{"formula": "K2Te5", "sg": "C2/m", "xc": "LDA", "remark": "doubtful: the gap is so narrow that the bands may be crossed or inverted", "computed band gap [eV]": 0.04}
{"formula": "La₂AsSe", "sg": "Pmmn, #59", "xc": "BEEF-vdW", "mean atomic volume [A^3/atom]": 29.5}
{"formula": "ruthenium", "case": "+1.5% uniaxial strain along [11-20], other dimensions held", "xc": "HSE06", "DOS near E_F (about ±0.2 eV) [states/eV per atom]": 0.608, "mean Fermi velocity ⟨v_F⟩ [10⁵ m/s]": 8.934}
{"formula": "ordered Ba₀.₅Sr₀.₅MgSi", "sg": "P4mm, #99", "case": "-1.2% uniaxial strain along [100]", "xc": "r2SCAN", "computed band gap [eV]": 0.00}
{"formula": "zircon-type LuVO4", "sg": "I41/amd", "xc": "HSE06", "computed band gap [eV]": 4.57, "measured": "band gap = 3.79 eV (normal-incidence reflectance maximum)"}
{"formula": "AsOF", "sg": "Cc, #9", "case": "+3% biaxial strain in the (100) plane", "xc": "HSE06+D3", "maximum distance from F to its first-shell neighbors [angstrom]": 1.778}
{"formula": "Hg2SeTe", "sg": "R3m", "xc": "Stillinger-Weber (force field)", "mean atomic volume [A^3/atom]": 30.8}
{"formula": "cesium lithium mercury telluride (CsLiHgTe₂)", "sg": "I-4m2, #119", "xc": "PBEsol", "min. optical phonon freq. at Γ (imag. as negative) [cm⁻¹]": 43.02}
{"formula": "Zr2PdAuGa2", "sg": "P-3m1", "case": "P-3m1 order with 38% unlike pairs", "xc": "HSE06", "computed band gap [eV]": 0.00}
{"formula": "niobium disulfide", "sg": "P6₃/mmc, #194", "xc": "HSE06+D3(BJ)", "mean atomic volume [A^3/atom]": 17.6}
{"formula": "B₂NSb", "case": "2D slab", "xc": "HSE06", "computed lowest direct bandgap [eV]": 0.901}
{"formula": "francium copper silver arsenide (Fr₃CuAg₂As₂)", "sg": "C2/m, #12", "xc": "PET-MAD-S 1.6 (machine-learned potential)", "remark": "without LO-TO splitting", "highest phonon wavenumber at q = 0 (without LO–TO splitting) [cm⁻¹]": 254}